* AlFe3Co [Cm]: DFT (PBE) crystallographic density Dx 7.138 g/cm^3, average nearest-neighbor distance 2.457 angstrom, avg. distance from Fe to its 8 NNs 2.473 angstrom, avg. distance from Al to its 8 NNs 2.537 angstrom
* Cd2V2O7 [C2/m]: DFT (PBE) crystallographic density Dx 4.525 g/cm^3, average nearest-neighbor distance 1.816 angstrom, a 7.154 angstrom, cell parameter along the b axis 9.173 angstrom, unit cell dimension c 5.053 angstrom, conventional unit-cell parameter β 103.8 degrees [measured: a = 7.088, b = 9.091, c = 4.963 Å (on the paper's own axes)]
* α-MoSi2 [I4/mmm]: DFT (PBEsol) crystallographic density Dx 6.338 g/cm^3, average nearest-neighbor distance 2.587 angstrom, avg. distance from Mo to its 10 NNs 2.604 angstrom [measured: density 6.28 g/cm³ (tetragonal MoSi2 type)]
* HfTi3S2O6 [C2/m]: DFT (PBE) crystallographic density Dx 5.118 g/cm^3, average nearest-neighbor distance 2.042 angstrom, a 7.710 angstrom, cell parameter along the b axis 6.564 angstrom, unit cell dimension c 6.183 angstrom, conventional unit-cell parameter β 90.22 degrees
* CoPt2Si6 [Immm]: DFT (PBEsol) crystallographic density Dx 7.770 g/cm^3, average nearest-neighbor distance 2.346 angstrom, a 3.905 angstrom, cell parameter along the b axis 5.722 angstrom, unit cell dimension c 11.81 angstrom, avg. distance from Pt to its 8 NNs 2.485 angstrom
* In4GaAs3Sb2 [Cm]: DFT (PBE) crystallographic density Dx 5.343 g/cm^3, average nearest-neighbor distance 2.664 angstrom, a 14.75 angstrom, cell parameter along the b axis 4.442 angstrom, unit cell dimension c 10.89 angstrom, conventional unit-cell parameter β 119.7 degrees
* BaSr3F4Cl4 [I4mm]: DFT (PBE) crystallographic density Dx 3.993 g/cm^3, average nearest-neighbor distance 2.738 angstrom, a 6.003 angstrom, unit cell dimension c 14.26 angstrom, avg. distance from Ba to its 4 NNs 2.672 angstrom, avg. distance from Sr to its 4 NNs 2.523 angstrom
* ZnCdAl4O8 [F-43m]: DFT (PBE) crystallographic density Dx 4.742 g/cm^3, average nearest-neighbor distance 1.958 angstrom, a 8.337 angstrom, avg. distance from Zn to its 4 NNs 2.021 angstrom, avg. distance from Cd to its 4 NNs 2.097 angstrom